First-principles data

Sc5AlN6 (space group P2/m) was studied in SevenNet-l3i5+D3(BJ) (machine-learned potential), where its wavenumber of the lowest-lying optical phonon at the Brillouin zone centre (negative if imaginary) equals 138.5 cm^-1. Hf2Si3C5 (space group P3m1) (+2% equibiaxial strain in (11-20)) was studied in HSE06@PBE, where its theoretical band gap equals 1.83 eV. PdNiSi2 (space group Pmn21) was studied in DFT-PBEsol (remark: without LO-TO splitting), where its maximum zone-center phonon frequency (no LO-TO splitting) equals 436 cm^-1. AgCu2I3 (space group I-4m2) was studied in PET-OMat-S (machine-learned potential), where its ΔH_f equals -0.28 eV per atom. rock-salt SnC was studied in DFT-PBEsol, where its V/N equals 13.4 A^3/atom. Within PBE+D3(BJ), 1T-TaS2 is found to have an elastic modulus C13 of 12.73 GPa, an elastic modulus C33 of 62.92 GPa and an elastic modulus C44 of 22.01 GPa. Within WC, Pr3GaC (space group Pm-3m) is found to have a mean density of states in a window of roughly ±0.2 eV centred on E_F of 5.873 states/eV per atom, a spin polarisation near the Fermi level of 82.64 % and a largest atomic spin magnetic moment of 2.533 Bohr magnetons. Within DFT-PBE, ordered In0.5Al0.5N (space group P3m1) (-2% equibiaxial strain in (0001)) is found to have a lattice strain Δd/d_0 of the (0001) planes of 1.066 %. A 2D sheet of ordered Cd0.5Zn0.5F2 (+2.4% uniaxial strain along the shortest lattice vector) was studied in DFT-PBEsol, where its electron affinity equals 4.80 eV. Within DFT-PBE, NbN (space group Fm-3m) is found to have a V/N of 10.8 A^3/atom. Experimentally, it has a volume of 10.50 Å³/atom (diffraction). Within DFT-r2SCAN, a 2D sheet of Ti2MoS4Se2 (remark: doubtful) is found to have a valence band maximum below the vacuum level of 6.25 eV. Within DFT-PBE, Ca4Mn5Ge6 (space group Cmc2_1) is found to have a largest atomic spin magnetic moment of 3.530 Bohr magnetons. Within DFT-r2SCAN, Ta3AlC2 (space group P6_3/mmc) (-2.25% strain along [0001], no Poisson relaxation) is found to have a theoretical band gap of 0.00 eV. ordered MoS0.25Se1.75 (space group Cm) (+0.8% equibiaxial strain in (100)) was studied in DFT (LDA), where its m_h* (harmonic average over directions) equals 0.801 m₀. Within HSE06@PBE, wurtzite GaP (-1.5% equibiaxial strain in (0001)) is found to have a theoretical direct band gap of 2.309 eV. When GaP (P63mc) is measured, the band gap is 2.19 eV (nanostructure, film, 10 K, photoluminescence excitation). Within GFN1-xTB (tight binding), In4AsN3 (space group P-43m) (uniaxial strain ∥ [001]: -0.75%) is found to have an E_strained − E_unstrained of 0.162 meV per atom and a uniaxial stress σ (positive in tension) of -0.347 GPa. Mg2Zn5S6Se (space group R3m) was studied in DFT (LDA), where its V/N equals 20.1 A^3/atom. Within PBE+D3(BJ), Hg2Sb2Te5 (space group P-3m1) (+1% biaxial strain in the (0001) plane) is found to have a lattice strain Δd/d_0 of the (0001) planes of -1.392 %. Within DFT-HSE06, rutile HfO2 (space group P4_2/mnm) (uniaxial strain ∥ [100]: -2%) is found to have a theoretical band gap of 5.71 eV. As measured, unstrained HfO2 (phase not stated) has a band gap of 5.55 eV. Ag5CuSn2 (space group Pm) was studied in PET-MAD-S 1.6 (machine-learned potential), where its shear modulus (VRH average) equals 21.47 GPa and its isotropic Young's modulus in the Voigt–Reuss–Hill (VRH) scheme equals 59.31 GPa. Within RPBE, IrCu (space group R-3m) (starting from the CuPt-type structure) is found to have a ΔH_f of 0.11 eV per atom. Within revPBE, a sheet of Sb2SeTe2 is found to have a theoretical band gap of 0.79 eV. HfCo3B2 (space group P6/mmm) was studied in MACE-MPA-0 (machine-learned potential), where its ΔH_f equals -0.60 eV per atom. Mg4SnSiO8 (space group F-43m) (-2.4% biaxial strain in the (001) plane) was studied in vdW-DF-C09, where its theoretical band gap equals 3.28 eV. Within PBE0@PBE, BN (space group F-43m) (at 1.5 GPa) is found to have a theoretical direct band gap of 11.35 eV. Experiment gives BN (hexagonal (layered), P63/mmc) a smallest direct gap of 6.42 eV (film, 300 K, photocurrent excitation spectroscopy). Within RPBE, rock-salt LiCl (space group Fm-3m) (remark: doubtful) is found to have a m_h* (harmonic average over directions) of 1.230 m₀. Au7GeSi (space group P3m1) was studied in DFT-PBE, where its V/N equals 18.0 A^3/atom. Within DFT-PBEsol, Sr2SnNbO6 (space group Pmm2) is found to have a density of 5.978 g/cm³, a mean nearest-neighbour distance of 2.155 angstrom, a lattice parameter a of 4.058 angstrom, a cell parameter along the b axis of 8.132 angstrom, a c lattice constant of 4.064 angstrom and a ⟨d⟩ from the Nb site to its 6 NNs of 2.017 angstrom. Within DFT (LDA), 1T-PdTe2 (at 1 GPa) (remark: doubtful) is found to have a ⟨v_F⟩ of 6.334 10⁵ m/s. alpha-GeTe (uniaxial strain ∥ [0001]: -1.2%) was studied in DFT-PBEsol, where its lattice parameter a equals 4.174 angstrom, its c lattice constant equals 10.36 angstrom, its density equals 6.382 g/cm³, its mean nearest-neighbour distance equals 2.834 angstrom, its minimum first-shell distance around Ge equals 2.834 angstrom and its distance from Ge to its farthest first-shell neighbor equals 3.108 angstrom. Experimentally, unstrained GeTe (R3m) has a = 4.173, c = 10.691 Å (300 K, diffraction) and a density of 6.2 g/cm³. AlB3N2As2 (space group R3m) was studied in DFT-PBEsol, where its V/N equals 11.0 A^3/atom. Within DFT (LDA), Ga5P2As2Sb (space group Imm2) is found to have a conduction-band effective mass of 0.05 m₀.